vdW-DF-cx run on CoNiSi4 (R-3m), biaxial ε∥ = +1%, (0001) plane finished: volume = 13 Å³ per atom
MACE-MPA-0 (machine-learned potential) run on GeSi4C4Sn (Imm2), biaxial ε∥ = +1%, (001) plane finished: volume = 13 Å³ per atom
GGA-PBE run on CsCu3S2 (P-3m1) finished: volume = 29 Å³ per atom
GGA-PBEsol run on Co3NiCu3Zn (P-6m2), under 6 GPa finished: volume = 11 Å³ per atom
GGA-PBEsol run on MgZn4O5 (R3m) finished: volume = 12 Å³ per atom
GGA-PBE run on YbBi2O4Cl (P4/mmm) finished: volume = 17 Å³ per atom; vs experiment: volume 16.21 Å³/atom (diffraction)
GGA-PBE run on MnSnSe3 (R3), +2% strain applied along the [0001] axis finished: volume = 25 Å³ per atom
EAM (force field) run on PdNi (Imma) finished: volume = 13 Å³ per atom
GGA-PBE run on Ga2AlP2Sb (P3m1) finished: volume = 24 Å³ per atom
rigid-ion Morse (force field) run on ZrSiO4 (P321) finished: volume = 21 Å³ per atom; vs experiment: ZrSiO4 (I41/amd): volume 10.95 Å³/atom (diffraction)
PBE+D3(BJ) run on Mo2SSe2Te (P3m1) finished: volume = 20 Å³ per atom
GGA-PBE run on Zr3Ag (Pm-3m) finished: volume = 21 Å³ per atom; vs experiment: Zr3Ag (P4/mmm): volume 20.78 Å³/atom (diffraction)
GGA-PBE run on LaAlO3 (I4/mcm) finished: volume = 11 Å³ per atom; vs experiment: LaAlO3 (Pm-3m): volume 11.11 Å³/atom (diffraction)
LDA run on Sc2AlGa2N5 (R3m) finished: volume = 10 Å³ per atom
vdW-DF-cx run on Sc2SeTe2 (R-3m) finished: volume = 27 Å³ per atom
GGA-PBEsol run on L10 NiFe finished: volume = 11 Å³ per atom; vs experiment: volume 11.49 Å³/atom (diffraction)